DFT results

- NiCuSn3 in No. 156: PET-OMat-S (machine-learned potential) arithmetic mean of the Voigt and Reuss shear moduli 9.16 GPa, Young's modulus (Voigt–Reuss–Hill average) 26.22 GPa, elastic tensor component C11 91.63 GPa, elastic tensor component C12 58.58 GPa, elastic tensor component C13 52.45 GPa, elastic tensor component C33 74.21 GPa
- HfWZr2S8 in C2/m: DFT (PBE) computed E_gap 0.00 eV
- double perovskite Ba2FeMoO6 in Fm-3m, at 4.5 GPa: DFT (PBE) cell length a 8.049 Å, ρ 6.655 g cm⁻³, nearest-neighbor distance averaged over all atoms 2.141 Å, shortest O nearest-neighbour distance 1.950 Å, d_max from O to its first coordination shell 2.075 Å, dilatation ΔV/V -3.004 %; vs experimental value: Ba2FeMoO6 (Fm-3m) at ambient pressure: a = 8.075 Å (298 K)
- AgCu2Ge in No. 6: TPSS density of states within about 0.2 eV of the Fermi energy 0.271 states/eV per atom
- β-Cu2HgI4 in I-42m: HSE06 hybrid DFT computed E_gap 1.70 eV; vs experimental value: Cu2HgI4 (I-42m): band gap = 1.96 eV (film, optical measurement)
- Al3P2As in No. 156: SevenNet-0 (machine-learned potential) cell volume per atom 21.6 A^3/atom
- bismuth orthosilicate (Bi4Si3O12) in No. 220: r²SCAN0 (remark: doubtful: the k-points may have missed a band edge, or a crossing of bands) computed Eg (direct) 6.487 eV; vs experimental value: optical gap = 4.35 eV (single crystal, transmission cut-off wavelength)
- La2ScTiO6 in No. 123: DFT (PBE) cell volume per atom 13.0 A^3/atom
- Sc2BiSbSe4Te2, sheet, +2% biaxial strain in its plane: WC computed Eg (direct) 1.387 eV
- ordered Sn0.5Si0.5O2 in No. 119: DFT (PBEsol) static relative permittivity 22.3
- Sb3AsSe3 in R3m: B3PW91 computed E_gap 1.81 eV
- NdFeCoGe2 in No. 119: SevenNet-l3i5 (machine-learned potential) ΔHf -0.57 eV atom⁻¹
- LiVF4 in No. 88, spins ferromagnetic: DFT (PBEsol) ΔHf -2.81 eV atom⁻¹
- MgNi2-type TiCo2, +1% uniaxial strain along [0001]: DFT (PBEsol) computed E_gap 0.00 eV
- Ba2TiSnO6 in No. 123: HSEsol computed Eg (direct) 3.309 eV
- ordered ZnSe0.75Te0.25 in No. 8: SevenNet-0 (machine-learned potential) bulk modulus 53 GPa